## SnReS4, sheet
HSE results
remark: doubtful
work function: 5.8 eV

## AuGa₂, thin (111)-oriented layer, approximately 7 Å thick, with Ge on the outermost Ga sites
GGA-PBE results
work function: 4.4 eV

## MoSeTe in P3̄m1, trigonal, neutral antisite molybdenum on the selenium sublattice (MoSe), +1.2% biaxial epitaxial strain on (0001) (ordered-phase indexing), 24-atom simulation cell, elemental phases as reference
vdW-DF-C09 results
remark: doubtful: it includes the strain energy of another functional's geometry
energy of formation: 4.8 eV

## TiMnO₃-II, neutral titanium vacancy (VTi), supercell size: 40 atoms
GGA-PBEsol results
mean outward relaxation of the nearest neighbours around the defect: 0.222 Å
maximum atomic displacement in the host lattice: 0.366 Å

## ordered Cd₀.₅Zn₀.₅Te in R3m, rhombohedral
MACE-MPA-0 (machine-learned potential) results
cell volume per atom: 33 A^3/atom

## zirconium diselenide in P3̄m1, trigonal, zirconium-site lutetium (LuZr), 25% Lu doping, +0.75% biaxial strain in the (0001) plane
DFT-LDA results
theoretical E_LUMO − E_HOMO: 0.000 eV

## ordered Sn₀.₂₅Si₀.₇₅ in Cm, monoclinic
SevenNet-l3i5 (machine-learned potential) results
cell volume per atom: 24 A^3/atom

## In₂BiTe₃ in P3̄m1, trigonal
GGA-PBEsol results
remark: doubtful
electronic DOS in a window of about ±0.2 eV centered on the Fermi energy: 0.425 states/eV per atom

## ordered AlSe₀.₅S₀.₅ in P6₃mc, hexagonal, 2D sheet, layer count 2
r2SCAN+D4 results
EA: 4.1 eV

## titanium trichloride, 2D sheet
GGA-PBE results
work function: 5.2 eV

## CoPdNi in I4mm, tetragonal, (110) face, d_slab = 3.7 Å
EAM (force field) results
E_surf: 1.8 J/m2

## Co2CuS4 in Fd-3m
r²SCAN results
cell volume per atom: 15 A^3/atom
observed: volume 15.14 Å³/atom (diffraction)